Calculated properties

- MgHg4Zn2Te7 in Imm2: DFT (r2SCAN) crystal density 6.615 g/cm3, avg. NN distance rNN 2.760 angstrom, cell parameter a 4.533 angstrom, cell parameter along the b axis 4.539 angstrom, length of lattice vector c 45.16 angstrom, mean bond length between the Hg site and its 4 nearest neighbours 2.834 angstrom
- RuLuBa2O6 in P4/mmm, no. 123: SevenNet-l3i5 (machine-learned potential) incompressibility 125 GPa
- InCoMn in I4mm, no. 107: rMS-RPBEl ΔHf -0.06 eV per atom
- AgPt7 in R-3m, at 5 GPa: DFT (r2SCAN) electronic density of states near the Fermi level (within about 0.2 eV) 1.452 states/eV per atom
- PdPtCoRu in Pmmm, no. 47, fixed FeCoPtPd cell: DFT (r2SCAN) electronic density of states near the Fermi level (within about 0.2 eV) 0.913 states/eV per atom, mean Fermi speed 3.663 10⁵ m/s, spin polarization near EF -22.92 %, maximum atom-resolved spin moment 2.128 μ_B
- C6H10F6N2Si in P2/c, at 8 GPa: DD-r2SCANH computed band gap 6.76 eV
- Co9FeIn2N3 in P-3m1, no. 164: DFT-PBEsol magnetization M 0.81 μ_B/atom
- K2SrCdSb2 in P-4m2: DFT-PBEsol elastic stiffness coefficient c33 34.59 GPa, elastic stiffness coefficient c44 8.01 GPa, Poisson's ratio νH in the Hill approximation 0.275, polycrystalline longitudinal sound velocity 2.993 km/s, polycrystalline transverse sound velocity 1.667 km/s, ΘD (elastic) 167.9 K
- AuAg7 in C2/m, no. 12, fixed Ag7Cu cell: DFT-PBEsol electronic density of states near the Fermi level (within about 0.2 eV) 0.237 states/eV per atom
- BaPb5 in P6/mmm: rev-vdW-DF2 volume per atom 34.7 Å3/atom
- TlOBr in Pmmn, no. 59: r2SCAN+D3(BJ) incompressibility 31 GPa
- Mg2ScPd9 in R-3m, on the lattice of Mg2ScNi9: MS1 computed band gap 0.00 eV
- Mo3Se4Te2 in P-6m2, no. 187: rSCAN (remark: doubtful: it includes the strain energy of another functional's geometry) ΔHf -0.59 eV per atom
- CoFe in Cmme: DFT-PBEsol volume per atom 10.9 Å3/atom; vs experiment: CoFe (Pm-3m): volume = 11.66 Å³/atom (diffraction)
- GaPd6Mg in P4/mmm, no. 123: DFT (r2SCAN) ΔHf -0.46 eV per atom
- Ta2HgO6 in P4_2/mnm, no. 136, biaxially strained by +3% in the (001) plane: DFT-PBEsol total energy per atom referenced to zero strain 15.36 meV/atom, average in-plane stress (σxx + σyy)/2 (tensile > 0) 6.820 GPa
- VNbO4 in Pmc2_1, no. 26: DFT-PBEsol polycrystalline longitudinal sound velocity 4.528 km/s, polycrystalline transverse sound velocity 2.197 km/s, ΘD (elastic) 322.7 K
- Y3RhAgPdGa3 in P-6, -1.5% uniaxial strain along [11-20]: WC electronic density of states near the Fermi level (within about 0.2 eV) 0.812 states/eV per atom
- Pb4Ni3Pt2 in P3m1, no. 156: MACE-MPA-0 (machine-learned potential) elastic stiffness coefficient c44 35.56 GPa, Poisson's ratio νH in the Hill approximation 0.343, polycrystalline longitudinal sound velocity 3.251 km/s, polycrystalline transverse sound velocity 1.588 km/s, ΘD (elastic) 196.7 K
- PdSrP2O6 in R3, no. 146: DFT-PBEsol computed band gap 0.75 eV
- InCuAg in P-6m2, no. 187, pressure: 3 GPa: DFT (LDA) electronic density of states near the Fermi level (within about 0.4 eV) 0.234 states/eV per atom
- WTa2Hf3N6 in P3m1, no. 156, +1.5% uniaxial strain parallel to [11-20]: DFT (r2SCAN) computed band gap 0.00 eV
- GaCo3 in Pm-3m, no. 221, +2% equibiaxial strain in (001), other strain components zero: WC magnetization M 1.00 μ_B/atom
- Hf2ZrTiSe8 in P2, -0.8% biaxial strain in the (100) plane: r2SCAN+D3(BJ) first-shell Ti bond distance (max.) 2.588 angstrom, strain perpendicular to the (100) plane 0.373 %